BLYP predicts that B4C in Cm, #8 has a longitudinal speed of sound of 14.2 km/s, a transverse speed of sound of 9.06 km/s and a Debye temperature of 1518 K. Measurements on B4C (R-3m) find a longitudinal speed of sound of 14.08 km/s (ceramic, average over several tests, plate impact tests), a transverse speed of sound of 8.9 km/s (polycrystal, ultrasonic) and a Debye temperature of 1480 K (polycrystal, from elastic constants, ultrasonic pulse-echo overlap). revTPSS gives hexagonal WC a longitudinal speed of sound of 7.14 km/s, a transverse speed of sound of 4.35 km/s and a Debye temperature of 655 K. As measured, it has a longitudinal speed of sound of 6900 m/s, a transverse speed of sound of 4.4 km/s (ceramic, 98.5% dense, sound velocity measurement) and a Debye temperature of 493 K (hexagonal, calorimetric, computed per mole of metal atoms only, low-temperature specific heat). revPBE predicts that fcc Pd has a longitudinal speed of sound of 4.30 km/s, a transverse speed of sound of 1.95 km/s and a Debye temperature of 257 K. In the lab, Pd (Fm-3m) shows a longitudinal speed of sound of 4.68 km/s (polycrystal), a transverse speed of sound of 2.005 km/s (cubic, 0 K) and a Debye temperature of 275 K. BEEF-vdW gives chalcopyrite AgGaS2 a longitudinal speed of sound of 4.23 km/s, a transverse speed of sound of 2.06 km/s and a Debye temperature of 241 K. When AgGaS2 (I-42d) is measured, the Debye temperature is 255 K (T -> 0 K). LDA predicts that rock-salt NaCl has a longitudinal speed of sound of 4.85 km/s, a transverse speed of sound of 2.74 km/s and a Debye temperature of 327 K. Measurements on it find a longitudinal speed of sound of 4.51 km/s (halite), a transverse speed of sound of 2630 m/s, or 2.63 km/s (halite) and a Debye temperature of 280 K (calorimetric, fit at T near theta/2). revPBE+D3 predicts that Eu in Im-3m, #229 has a longitudinal speed of sound of 2.03 km/s, a transverse speed of sound of 1.17 km/s and a Debye temperature of 104 K. Experimentally, Eu (bcc, Im-3m) has a Debye temperature of 127 K (0 K). r²SCAN+D4 predicts that Lu in P63/mmc has a longitudinal speed of sound of 3.13 km/s, a transverse speed of sound of 1.92 km/s and a Debye temperature of 205 K. In the lab, Lu (P63/mmc) shows a longitudinal speed of sound of 2.765 km/s (293 K), a transverse speed of sound of 1.574 km/s (293 K) and a Debye temperature of 190 K (low-temperature limit). LDA gives YNiC2 in Amm2, #38 a longitudinal speed of sound of 7.34 km/s, a transverse speed of sound of 4.25 km/s and a Debye temperature of 617 K. In the lab, YNiC2 (Cm) shows a Debye temperature of 620 K (polycrystal, calorimetric, relaxation calorimetry).